According to PBE0, Th3P4-type La3Se4 has a formation energy of -2.25 eV/atom. Experimentally, it has a formation enthalpy of -1340 kJ/mol (298 K).

According to vdW-DF3-opt2, Au2Hf in I4/mmm, no. 139 has a V/N of 18.3 Å³/atom.